Simulation summary

According to SevenNet-l3i5 (machine-learned potential), ZrTiO4 (Pmn21) has a volume of 19.5 Å³/atom. At the PET-MAD-S 1.6 (machine-learned potential) level, NbVO5 (Cm) shows a volume of 13.1 Å³/atom. According to CHGNet 0.3.0+D3(BJ) (machine-learned potential), Rb2SnF6 (P-3m1) has a volume of 17.6 Å³/atom. According to PET-OMat-S (machine-learned potential), ordered Sn0.5Ge0.5S (Cm) has a volume of 23.4 Å³/atom. At the DFT (PBEsol) level, TiSi (Cmmm) shows a volume of 14.1 Å³/atom. According to PET-OMat-S+D3(BJ) (machine-learned potential), ordered Bi2Se2.5S0.5 (Pm) has a volume of 27.9 Å³/atom. At the PET-OMAD-S (machine-learned potential) level, GaAlS3 (Cm) shows a volume of 18.8 Å³/atom. At the PET-OMAD-S (machine-learned potential) level, ordered W0.25Mo0.75 (P4/mmm) shows a volume of 15.4 Å³/atom. At the PET-OMAD-S (machine-learned potential) level, zincblende BAs shows a volume of 13.6 Å³/atom. Experimentally, BAs (F-43m) has a volume of 13.63 Å³/atom (diffraction). According to DFT (PBE), In2CS (R3m) has a volume of 21.6 Å³/atom. At the PET-MAD-S 1.6 (machine-learned potential) level, ordered PbTe0.75S0.25 (Pm-3m) shows a volume of 33.2 Å³/atom. According to r2SCAN+D4, BiSbO2Br2 (Imma) has a volume of 20.6 Å³/atom. According to DFT (PBE), In3Al3P3Sb2As (P31m) has a volume of 26.9 Å³/atom. According to DFT-LDA, Sr2PbAl3Ge3H3 (R3) has a volume of 18.3 Å³/atom. At the r2SCAN meta-GGA level, SrMgO4 (P21/c) shows a volume of 12.0 Å³/atom. At the MACE-MPA-0 (machine-learned potential) level, ordered Cd0.4Hg0.6Se0.4Te0.6 (Cm) shows a volume of 34.3 Å³/atom. According to DFT (PBE), ScNb (P-6m2) has a volume of 20.6 Å³/atom. According to r2SCAN+D3(BJ), Sn2ZnO3 (P21/m) has a volume of 17.1 Å³/atom. At the DFT (PBE) level, Al3InN4 (Pmmm) shows a volume of 9.8 Å³/atom. At the PET-OMat-S (machine-learned potential) level, In3AlGa2N6 (C2/m) shows a volume of 11.2 Å³/atom. According to DFT (PBEsol), Mg4AsBr3Cl2 (P-62m) has a volume of 26.3 Å³/atom. According to PET-OMAD-S (machine-learned potential), ordered Cd2P3I0.5Cl0.5 (C2) has a volume of 22.7 Å³/atom. According to PET-OMat-S (machine-learned potential), Zr3WO8 (P-4m2) has a volume of 11.2 Å³/atom. According to SevenNet-0 (machine-learned potential), RhCoAs (Pnma) has a volume of 13.2 Å³/atom. Experimentally, RhCoAs (Pnma) has a volume of 12.99 Å³/atom (diffraction).